Formula; Space group; Case; Functional; Remark; Result; observed
CoKF₃; P4/mmm; -2% axial strain in the [100] direction; SevenNet-l3i5 (machine-learned potential); -; mean atomic volume 14 Å^3/atom; unstrained CoKF3 (Pm-3m): volume = 13.49 Å³/atom (diffraction)
AlGaAs₂; Cm; -1.5% axial strain in the [100] direction; DFT (PBEsol); -; "a 25.96 Å; cell length b 4.043 Å; lattice parameter c 6.976 Å; ρ_calc 4.488 g/cc; mean nearest-neighbour distance 2.444 Å; minimum first-shell coordination distance d_min of Ga 2.446 Å"; -
2H-SiC; P63mc; -; Tersoff (force field); -; "G_Hill 183.0 GPa; aggregate Young's modulus Y (VRH) 431.7 GPa; structural energy difference relative to the R3m form 0.00 meV per atom; Voigt-Reuss-Hill Poisson ratio ν_VRH 0.179; empirical Vickers hardness estimate 27.64 GPa; longitudinal wave velocity of the polycrystalline aggregate 12.07 km s⁻¹"; "SiC (4H, P63mc): Poisson's ratio = 0.14; SiC (6H, P63mc): Knoop hardness = 2480 kgf/mm²; SiC (phase not stated): shear modulus = 179 GPa (ceramic, armour-grade tile, density 3.152 g/cm3, ultrasonic), Young's modulus = 420 GPa (297 K, CVD), longitudinal speed of sound = 11.94 km/s (ceramic, sintered, 3.16 g/cm3)"
Mn3Ir; P63/mmc; -1.5% uniaxial strain along [1-100]; PET-OMAD-S (machine-learned potential); -; "total energy per atom referenced to zero strain 3.012 meV per atom; stress along the uniaxial loading direction (positive for tension) -5.815 GPa"; -
filled skutterudite Fe₄LaSb₁₂; -; -; DFT (r2SCAN); -; highest spin magnetic moment among all atomic sites 0.551 μB; -
ZnGeSi₂O₇; C2; -; DFT-LDA; doubtful: it includes the strain energy of another functional's geometry; ΔE_f -2.6 eV per atom; -
Nb2Co3Ag; R-3m; -; DFT (PBE); -; total magnetic moment per atom 0.8 Bohr magnetons per atom; -
PbSiGe₂; P3m1; -; DFT (PBEsol); -; mean atomic volume 26 Å^3/atom; -
InScCdO₄; R3m; -; DFT (r2SCAN); -; electron band mass 0.27 mₑ; -
Cu₄TlSe₃; P4/mmm; -1% axial strain in the [001] direction; DFT (PBEsol); -; "a 3.848 Å; lattice parameter c 9.999 Å; ρ_calc 7.798 g/cc; mean nearest-neighbour distance 2.536 Å; minimum first-shell coordination distance d_min of Tl 3.337 Å; longest center-to-vertex distance in the Tl coordination polyhedron 3.337 Å"; unstrained Cu4TlSe3 (P4/mmm): a = 3.975, c = 9.834 Å
Al₃P₂As; P3m1; +0.5% axial strain in the [0001] direction; GFN1-xTB (tight binding); -; mean atomic volume 22 Å^3/atom; -
Al₃InN₄; P3m1; +2% (0001) biaxial strain; SCAN; -; calculated minimum direct band gap 1.656 eV; -